Calculated properties

[revM11] Cd3SSe2 (P3m1, no. 156): computed E_gap = 5.96 eV
[r2SCAN meta-GGA] NbPS (Immm, no. 71): length of lattice vector a = 3.490 Å, cell parameter along the b axis = 4.715 Å, lattice parameter c = 11.92 Å, ρ_calc = 5.281 g/cm3, avg. NN distance rNN = 2.476 Å; vs observed: a = 3.438, b = 4.725, c = 11.88 Å (diffraction, on the paper's own axes), density = 5.29 g/cm³ (powder)
[r2SCAN meta-GGA] NbMo2 (Cmcm, no. 63), at 6 GPa: length of lattice vector a = 3.169 Å, cell parameter along the b axis = 13.50 Å, lattice parameter c = 4.478 Å, ρ_calc = 9.874 g/cm3, avg. NN distance rNN = 2.705 Å, min. Nb–1NN distance = 2.743 Å
[PET-OMAD-S+D3(BJ) (machine-learned potential)] CsMgAgS2 (Cmme, no. 67), -1.5% biaxial strain in the (010) plane: lowest optical phonon frequency at Γ (imaginary shown as negative) = 23.54 cm-1
[DFT-LDA] ScBiSe (P4/nmm): DOS near EF (about ±0.4 eV) = 0.453 states/eV per atom
[HSE06 hybrid DFT] LaEuPo2 (P4/mmm, no. 123): average volume per atom = 37.0 A^3/atom
[r2SCAN meta-GGA] NbRu3 (P6_3/mmc, no. 194): average volume per atom = 14.5 A^3/atom
[r2SCAN meta-GGA] In4BAs3Sb2 (Cm): average In-site bond length (4 nearest neighbors) = 2.694 Å
[DFT-LDA] BaSr2MgO (P4/mmm, no. 123) (remark: without LO-TO splitting): highest-frequency Γ mode without LO–TO splitting = 218 cm-1
[r2SCAN+D3(BJ)-ATM] NaReCl6 (R-3, no. 148): average volume per atom = 26.0 A^3/atom
[MACE-MPA-0 (machine-learned potential)] manganese(II) metasilicate (MnSiO3) (R-3, no. 148), -0.8% biaxial strain in the (0001) plane: E(ε) − E(0) = 1.733 meV atom⁻¹, avg. in-plane stress (+ = tension) = -3.488 GPa
[DFT (PBEsol)] Al5P3As2 (R3m): polycrystalline transverse sound velocity = 3.834 km s⁻¹, Debye temperature (elastic) = 457.8 K
[MACE-MPA-0 (machine-learned potential)] LaPtBiO6 (P312, no. 149) (remark: without LO-TO splitting): highest-frequency Γ mode without LO–TO splitting = 574 cm-1
[r2SCAN meta-GGA] NbAu3 (P4/mmm, no. 123): ΔHf = -0.13 eV per atom
[OFR2] reidite-type hafnium(IV) silicate, +2.4% biaxial strain in the (110) plane, other dimensions held: E(ε) − E(0) = 18.20 meV atom⁻¹, avg. in-plane stress (+ = tension) = 12.37 GPa
[DFT (PBEsol)] RbKTeSe (P3m1, no. 156): average volume per atom = 39.0 A^3/atom
[HSE06 hybrid DFT] CaMgCu (I4mm): lowest optical phonon frequency at Γ (imaginary shown as negative) = 124.5 cm-1
[MS-B86bl] Pt5PdSi3 (Amm2, no. 38): DOS near EF (about ±0.2 eV) = 0.213 states/eV per atom
[r2SCAN meta-GGA] In4GeBi2S (I-42m, no. 121): average volume per atom = 33.0 A^3/atom
[HSE06 hybrid DFT] RbBaSrO6I (R3, no. 146): computed E_gap = 3.87 eV
[r2SCAN meta-GGA] Ta4Pd (I4/mmm, no. 139) (remark: without LO-TO splitting): highest-frequency Γ mode without LO–TO splitting = 184 cm-1
[PET-OMAD-S (machine-learned potential)] InAlB2N4 (Pm): ΔHf = -0.68 eV per atom
[HSE06 hybrid DFT] Ta5Co (Cmmm): ΔHf = -0.04 eV per atom
[DFT (PBEsol)] GaAl2N3 (P3m1, no. 156), at 4.5 GPa: lowest optical phonon frequency at Γ (imaginary shown as negative) = 142.9 cm-1, mean κ_lat (T = 300 K) = 146.8 W/m·K, lattice contribution to the thermal conductivity normal to the c axis at 300 K = 176.4 W/m·K, lattice thermal conductivity in the c direction at 300 K = 87.39 W/m·K, orientation-averaged phonon thermal conductivity at 300 K for isotopically pure material = 155.4 W/m·K
[HISS+SOC] Ca3PBrI2 (Pm, no. 6), on the lattice of Cd3PBrI2: computed E_gap = 3.05 eV
[HSE06@PBE] wurtzite cadmium(II) selenide (P6_3mc, no. 186), at 2 GPa: computed direct gap Eg,dir = 1.480 eV; vs observed: CdSe (P63mc) at ambient pressure: band gap = 1.75 eV (298 K)
[r2SCAN-L] CaZn3Ga (I4mm, no. 107): DOS near EF (about ±0.2 eV) = 0.392 states/eV per atom
[DFT (PBEsol)] K2SrLa3Ca6 (I4mm): computed E_gap = 0.00 eV
[optB88-vdW] HfSeTe (P3m1, no. 156): lowest optical phonon frequency at Γ (imaginary shown as negative) = 86.61 cm-1
[r2SCAN meta-GGA] Ba2LaZrO6 (C2/m, no. 12), at 8 GPa: longest center-to-vertex distance in the Zr coordination polyhedron = 2.074 Å, dilatation ΔV/V = -6.276 %
[HISS+SOC] ordered Mo0.75W0.25O3 (P1, no. 1), -1.5% biaxial strain in the (001) plane: average volume per atom = 13.3 A^3/atom
[optB86b-vdW] Sc3Co2Ga (P4/mmm, no. 123), -3.6% uniaxial strain along [001], other dimensions held: DOS near EF (about ±0.2 eV) = 0.508 states/eV per atom, spin polarization around the Fermi energy = 23.65 %, maximum spin magnetic moment on a single atom = 0.590 Bohr magnetons